Computed values

## CaMgH4 (P21/m), (100) surface, 11.5 Å film
PBE+D4 results
ionisation energy: 5.8 eV

## SiSn (#187), (0001) slab, d_slab = 7.0 Å, hydrogen termination
RPBE results
ionisation energy: 4.4 eV

## InS, nanosheet
DFT (PBEsol) results
ionisation energy: 6.4 eV

## Sr2PH (#156), (11-20) slab, slab thickness = 8.8 Å
hybrid DFT (HSE06) results
ionisation energy: 3.6 eV

## Ta2O5 (#65), (010) slab, slab thickness = 6.6 Å
DFT (r2SCAN) results
ionisation energy: 5.9 eV

## In2AlAs3 (#119), (100) slab, slab thickness = 6.3 Å
DFT-LDA results
ionisation energy: 5.2 eV

## AlN, (10-10) slab, slab thickness = 16.3 Å
BLYP results
ionisation energy: 5.3 eV
experimental value: AlN (P63mc): ionisation energy = 9.5 eV (air-exposed epitaxial film, unchanged after sputter and anneal, synchrotron ARUPS)

## cubic KBH4 (F-43m), (110) surface, 11.9 Å film
RPBE+D3 results
ionisation energy: 6.4 eV

## Ge2SeTe (#8), (010) slab, slab thickness = 10.1 Å
DFT (r2SCAN) results
ionisation energy: 5.0 eV

## hexagonal GdCl3, (0001) slab, slab thickness = 4.0 Å
DFT (PBEsol) results
ionisation energy: 8.1 eV

## BaAg2SnS4 (#23), (010) slab, slab thickness = 7.1 Å
DFT (r2SCAN) results
ionisation energy: 5.9 eV

## ZnTe, (110) slab, slab thickness = 8.7 Å
DFT (PBEsol) results
ionisation energy: 5.3 eV
experimental value: ionisation energy = 5.76 eV ((110) face)

## HfSiC2 (P63mc), (11-20) surface, 5.0 Å film
DFT (PBEsol) results
ionisation energy: 3.9 eV

## Ga2AsSb (#156), (11-20) slab, slab thickness = 8.4 Å
DFT (r2SCAN) results
ionisation energy: 5.2 eV

## B4N3P (#156), (11-20) slab, slab thickness = 4.0 Å
DFT-LDA results
ionisation energy: 5.2 eV

## MoW2S3Te3, nanosheet
HSE06@PBE results
remark: doubtful
ionisation energy: 5.9 eV